Simulation summary

Crystal & Space group & Case & Method & Remark & Result & observed \\
\hline
PbO & P4/nmm & nanosheet, 1 layer & r2SCAN+rVV10 & - & E_form -1.19 eV atom⁻¹ & - \\
Li9PN2 & R-3m & - & GGA-PBEsol & - & mh* (harmonic average over directions) 1.104 m0; GH 22.17 GPa; VRH Young's modulus 56.61 GPa; highest Γ-point phonon frequency of the simulation cell 716.1 cm^-1; νH 0.277; vL (polycrystal) 7.588 km/s & - \\
ScYSi₂O₇ & C2 & neutral O self-interstitial, 33-atom cell, from the pure elements & GGA-PBEsol & doubtful: it includes the strain energy of another functional's geometry & ΔEf 1.45 eV & - \\
BiAgO₂(010) surface & C2/m & 5.3 Å film & GGA-PBEsol & - & E_vac − E_CBM 3.51 eV & - \\
Cd₃S₂Se(112̄0) surface & P3m1 & 8.5 Å film & GGA-PBE & - & average nearest-neighbor distance ⟨dNN⟩ 2.525 Å; film thickness (nucleus to nucleus) 7.052 Å; shortest interatomic distance 2.484 Å & - \\
ZnMnBr₄ & P2/m & nanosheet, 1 layer & DFT-LDA & - & largest atomic spin magnetic moment 4.258 μB & - \\
ordered NiGe₀.₅Si₀.₅(100) surface & P2₁ & 4.6 Å film & DFT-LDA & - & electronic DOS in a window of about ±0.2 eV centered on the Fermi energy 0.419 states/eV per atom & - \\
NiCu₃(111) surface & Pm3̄m & 8.2 Å film & GGA-PBE & doubtful: it includes the strain energy of another functional's geometry & surface energy σ 1.81 J/m2 & - \\
6H-CdI₂ & P3̄m1 & nanosheet, 1 layer & PBE+D3(BJ) & - & average nearest-neighbor distance ⟨dNN⟩ 3.002 Å; thickness between the outermost atoms 3.475 Å; cell parameter a 4.241 Å & - \\
WMoSe4 & P-6m2 & under +2.4% of biaxial strain in the (0001) plane & HSE & - & calculated widest band gap in the vicinity of the Fermi level 1.305 eV; calculated energy separation between the highest filled and lowest empty states 1.305 eV & Mo0.5W0.5Se2 (monolayer, P63/mmc): optical gap 1.57 eV (monolayer, 300 K, photoluminescence) \\
WSTe & R3m & nanosheet, 4 layers & vdW-DF & doubtful & E_vac − EF 3.06 eV & - \\
TiGe₂O₆(001) surface & C2 & 11.6 Å film & PBEsol+U & doubtful: it includes the strain energy of another functional's geometry & surface energy σ 0.66 J/m2 & - \\